1. NaLiHgO2 (1 1 1) (No. 129): r2SCAN surface energy 0.5 J/m²
2. Ga2Sn2O3 (No. 12): r²SCAN+rVV10 calculated band gap 0.0 eV
3. MgTi(BO3)2 (R-3): r2SCAN bulk modulus 158 GPa
4. Mg3NBr (No. 160): r2SCAN volume 18 Å³ per atom
5. Fe3VSeS3 (No. 9): HSE06 mean altermagnetic splitting in HSE06 0.054 eV
6. Fe5Si3 (No. 140): PBEsol largest atomic moment 1.88 μB, magnetisation 0.00 T, size of the spin polarisation at Fermi level 0.00 %, lead of parallel spins over the best other order -8 meV per magnetic atom; vs measured: Fe5Si3 (Mn5Si3 type, P63/mcm): ordered moment = 1.55 μB (for Fe, other of two inequivalent Fe sites); Fe5Si3 (P63/mcm): saturation magnetisation = 0.75 T
7. Ce2MnN3 (Immm): r2SCAN magnetic moment 0.0 μB per atom
8. Ge5Te3 (No. 160): r²SCAN+rVV10 formation energy 0.0 eV per atom
9. Gd2Ni2O5 (No. 11): r²SCAN+U density 7.41 g/cm³, energy above competing phases 65 meV/atom
10. BaCoO2 (No. 122): r2SCAN volume 15 Å³ per atom; vs measured: BaCoO2 (P3121): volume = 16.62 Å³/atom (diffraction)
11. La3Th9Sb13Te3 (R3): r²SCAN+rVV10 formation energy -1.3 eV per atom
12. IrGe (0 1 1) (No. 62): r2SCAN work function 4.7 eV
13. CrV2O7 (1 0 0) (No. 119): r2SCAN (remark: perhaps lowered by a distortion) surface energy 0.3 J/m²
14. Mn4Ir2Pd4Si (No. 107): r2SCAN largest atomic moment 3.94 μB, magnetisation 0.00 T, size of the spin polarisation at Fermi level 0.00 %, lead of parallel spins over the best other order -213.2 meV per magnetic atom
15. Mg2InO4 (No. 11): r2SCAN magnetic moment 0.0 μB per atom
16. Sc2Cr3Ge4 (No. 62): PBEsol magnetic moment 0.0 μB per atom
17. NaCdInSb2 (No. 10): r²SCAN+rVV10 density 5.58 g/cm³, energy above competing phases 44 meV/atom, cohesive energy 2.44 eV/atom, states at Fermi level 0.02 per eV per atom
18. NiFe2SnO6 (No. 58): r²SCAN+U volume 11 Å³ per atom
19. CrFeB2 (No. 26): PBEsol magnetic moment 0.5 μB per atom
20. CsCrN2 (No. 227): r2SCAN volume 17 Å³ per atom
21. FeO2 (No. 122): r2SCAN bulk modulus 21 GPa
22. Sr3Co2O5Br2 (No. 5): r²SCAN+U+rVV10 magnetic moment 0.0 μB per atom
23. Te2S4 (Cmc21): rev-vdW-DF2 volume 26 Å³ per atom
24. Zr10CoPd10Pb9Bi (Pmm2): r2SCAN shear modulus 48 GPa, Young's modulus 126 GPa